First-principles data

With r2SCAN, we obtain for MnAl2Ga [P63/mmc] (spins up-up-down-down) (remark: doubtful: it includes the strain energy of another functional's geometry) an E − E(FM start) of -45.52 meV per Mn atom. Calculations on monoclinic AlIn<sub>2</sub>GaP<sub>3</sub>Sb [Pm] with HSE06 yield a theoretical direct band gap of 1.107 eV. Calculations on orthorhombic GaAl<sub>5</sub>As<sub>6</sub> [Pmm2] (under 2 GPa) with PBEsol yield a longest Al–neighbour distance in the first coordination sphere of 2.440 angstrom and a ΔV/V<sub>0</sub> of -2.591 %. Calculations on tetragonal NbCo<sub>3</sub>Al<sub>2</sub> [P4/mmm] with MACE-MPA-0 (machine-learned potential) yield a volume per atom of 12.6 Å³/atom. Calculations on monoclinic PtCo<sub>2</sub>CuRuAl<sub>5</sub> [Cm] (uniaxial strain ∥ [010]: -1.5%) with PBEsol yield a density of electronic states g(E) within roughly 0.2 eV on either side of the Fermi level of 0.578 states/eV per atom, a total energy per atom referenced to zero strain of 2.125 meV/atom and a uniaxial normal stress (compression negative) of -3.164 GPa. Calculations on HfMo7 [P4/mmm] with WC yield a density of electronic states g(E) within roughly 0.2 eV on either side of the Fermi level of 0.517 states/eV per atom. With LDA (VWN), we obtain for tetragonal Mn<sub>3</sub>FePt<sub>2</sub> [P4/mmm] a density of electronic states g(E) within roughly 0.2 eV on either side of the Fermi level of 0.976 states/eV per atom, a degree of spin polarisation around E<sub>F</sub> of 41.67 % and a maximum local spin moment of 3.440 μB. Calculations on orthorhombic Fe<sub>2</sub>PtNi<sub>9</sub> [Cmmm] (uniaxial strain ∥ [001]: +1.5%) with EAM (force field) yield a volume per atom of 11.1 Å³/atom. Calculations on copper(II) aluminate spinel (uniaxial strain ∥ [111]: +0.5%) with HSE06 (remark: doubtful: the run may have ended in a false, metastable or unconverged electronic or spin state) yield a theoretical energy band gap of 0.00 eV. With HSE06+D3(BJ), we obtain for cubic C<sub>4</sub>H<sub>6</sub>AuF<sub>6</sub>N<sub>2</sub>P [Pa-3] (uniaxial strain ∥ [110]: -2%) (remark: doubtful: the cells may differ in a second way, such as a distortion that only some of them made, so their differences needn't come from the stated change) a theoretical energy band gap of 5.85 eV. With HSE06+BSE, we obtain for triclinic Hg<sub>3</sub>GeO<sub>4</sub> [P1] a median optical transition energy E<sub>med</sub> of 4.977 eV. Calculations on C4H7I2NTe2 [Cc] with HSE06 (remark: doubtful) yield a directional harmonic mean hole mass ⟨1/m<sub>h</sub>*⟩⁻¹ of 3.451 mₑ. Calculations on monoclinic Ba<sub>2</sub>IrO<sub>4</sub> [P2/m] with PBEsol yield a theoretical energy band gap of 0.00 eV. Experimentally, Ba2IrO4 (I4/mmm) has a band gap of 0.11 eV (film, 295 K, optical absorption edge). With r²SCAN+D3(BJ), we obtain for trigonal TiWS<sub>2</sub>Se<sub>2</sub> [P-3m1] (biaxially strained by -0.5% in the (0001) plane) a volume per atom of 19.7 Å³/atom. With r²SCANh, we obtain for triclinic C<sub>6</sub>H<sub>5</sub>FN<sub>2</sub> [P-1] (under 4.5 GPa) a theoretical direct band gap of 4.201 eV. With MACE-MPA-0 (machine-learned potential), we obtain for monoclinic HfNbSi<sub>4</sub>C<sub>6</sub> [Cm] a G<sub>Hill</sub> of 68.45 GPa, a VRH Young's modulus of 179.3 GPa, a Poisson's ratio from the Hill-averaged bulk and shear moduli of 0.310, a polycrystalline P-wave velocity of 6.846 km/s, a transverse acoustic velocity v<sub>T</sub> in polycrystalline form of 3.595 km/s and a Debye temperature derived from elastic moduli of 524.2 K.